Computed values

At the GGA-PBEsol level, MgIr2Al intermetallic [Fm-3m] shows a phonon-limited resistivity at 300 K along the best direction of 2.23 μΩ cm, a ratio of the highest to the lowest resistivity by direction of 1.00, a phonon-limited resistivity at 77 K by Ziman's formula of 0.36 μΩ cm, a rise of the phonon-limited resistivity with temperature at 300 K of 0.37 % per K, a Drude lifetime of the electrons at 300 K of 42.5 fs and a plasma energy in PBEsol of 7.18 eV.
According to r²SCAN+rVV10, magnesium gallium selenide (Mg3Ga4Se9) [P-3m1] has a density of 4.69 g/cm³, an energy above competing phases of 7 meV/atom and a cohesive energy of 3.60 eV/atom.
At the GGA-PBEsol level, calcium lanthanum aluminum oxide (Ca2LaAlO5) [P4mm] shows a rise of pressure for each kelvin at fixed volume and 300 K by PBEsol of 5.90 MPa/K.
At the LDA level, scandium boride (Sc2B) [R-3m] shows a density of 3.47 g/cm³ and a states at Fermi level of 1.08 per eV per atom.
At the HSE level, orthorhombic K3S4Sb shows a computed band gap of 3.40 eV.
At the r²SCAN level, Li3Pt2Bi2 intermetallic [P-4m2] shows a formation energy of -0.53 eV per atom.
At the r²SCAN+rVV10 level, NaC2O2 [P21/c] shows a lowest optical vibration of 79 cm⁻¹, a highest vibration at Γ, with the longitudinal shift of 1828 cm⁻¹, a total width of the hyperbolic ranges of 269 cm⁻¹ and a lowest polar vibration of 144 cm⁻¹.
According to r²SCAN, B6Si [R-3m] has a volume of 9.2 Å³ per atom. In the lab, B6Si (Pm-3m) shows a volume of 10.06 Å³/atom (diffraction).
According to GGA-PBEsol, Ge2Hf3Ir3Si [P-62m] has a magnetic moment of 0.00 μB per atom.
At the r²SCAN level, Rb3PSe4 [R3c] shows a volume of 34.6 Å³ per atom.
At the GGA-PBEsol level, NaMo6Se8 [R-3] shows a magnetic moment of 0.00 μB per atom.
According to r²SCAN+rVV10 with independent particles and HSE06's gap, at long wavelengths, SbPO4 [P21/m] has a long-wave birefringence by independent particles of 0.108 and a long-wave refractive index by independent particles of 1.86.
According to HSE, FNbO2 [Cc] has a computed band gap of 3.67 eV. Experiment gives FNbO2 (alloy, Pm-3m) a band gap of 3.29 eV (UV-vis diffuse reflectance).
According to HSE, Mg2SnAs2 [P-3m1] has a magnetic moment of 0.00 μB per atom.
At the r²SCAN+rVV10, from the Fermi surface level, praseodymium rhodium boride (PrRh3B2) [P6/mmm] shows a mean plasma frequency of 4.88 eV.
According to r²SCAN, Ag2BaGeSi [I4mm] has a magnetic moment of 0.00 μB per atom.
At the r²SCAN level, B6Ga4O40P10 [P-4] shows a volume of 11.8 Å³ per atom.
According to derived from a calculation of effective masses (r²SCAN on HSE06+D3's structure, without spin-orbit coupling), GaGeS [R-3m] has a mean hole mass within the layers in r2SCAN of 0.26 mₑ.
According to r²SCAN, CaINZn [Pmma] has a density of 4.01 g/cm³ and a cohesive energy of 3.38 eV/atom.
According to GGA-PBEsol, cesium bismuth fluoride (CsBi2F7) [Cmmm] has a density of 5.81 g/cm³.
According to r²SCAN, SiTeZr [P4/nmm] has a phonon-limited resistivity at 300 K along the best direction in r2SCAN of 13.15 μΩ cm, a ratio of the highest to the lowest resistivity by direction in r2SCAN of 12.61, a phonon-limited resistivity at 77 K by Ziman's formula in r2SCAN of 2.03 μΩ cm, a rise of the phonon-limited resistivity with temperature at 300 K in r2SCAN of 0.39 % per K, a Drude lifetime of the electrons at 300 K in r2SCAN of 21.1 fs and a plasma energy in r2SCAN of 3.50 eV.
At the r²SCAN+rVV10 level, zirconium antimonide (ZrSb) [Cmcm] shows a density of 7.52 g/cm³, an energy above competing phases of -43 meV/atom, a cohesive energy of 5.23 eV/atom and a states at Fermi level of 0.64 per eV per atom.
At the HSE level, cubic GeTe [Fm-3m] shows a computed least direct gap of 0.50 eV.
At the r²SCAN+rVV10 level, potassium barium niobium sulfide (KBa4Nb3S12) [P-1] shows a density of 3.36 g/cm³ and an energy above competing phases of 24 meV/atom.
At the GGA-PBEsol level, platinum indium telluride (PtInTe) [F-43m] shows a computed band gap of 0.00 eV.
According to r²SCAN+D4 with independent particles and r²SCAN+D4's gap, where absorption reaches 1 per μm, rhombohedral MoS2 (remark: by direct transitions alone, 0.75 eV above the indirect gap) has a photon energy at which absorption reaches 1 per μm of 1.79 eV.
According to r²SCAN, ClMg2NaSe2 [Cmc21] has a formation energy of -1.58 eV per atom.
At the an independent-particle absorption spectrum (r²SCAN+rVV10, shifted to HSE06's gap) level, cesium tin chloride (CsSnCl3) [Cmcm] shows a birefringence at 589 nm of 0.298, a refractive index at 589 nm of 2.11 and a computed height of the onset of absorption above the band gap of 0.20 eV.
According to DD-r²SCANH with spin-orbit coupling, ordered Hg0.25Zn0.75O [I-4m2] has a computed band gap of 2.94 eV.
At the r²SCAN level, B3LaN4 [P-62c] shows a formation energy of -1.35 eV per atom.
At the r²SCAN+rVV10 level, BrGaI3Na [P212121] shows a density of 4.20 g/cm³, an energy above competing phases of 14 meV/atom and a cohesive energy of 2.62 eV/atom.
According to r²SCAN, F6KNaSi [R3] has a volume of 13.8 Å³ per atom. In experiments on F6KNaSi (Pnma), the volume is 13.94 Å³/atom (diffraction).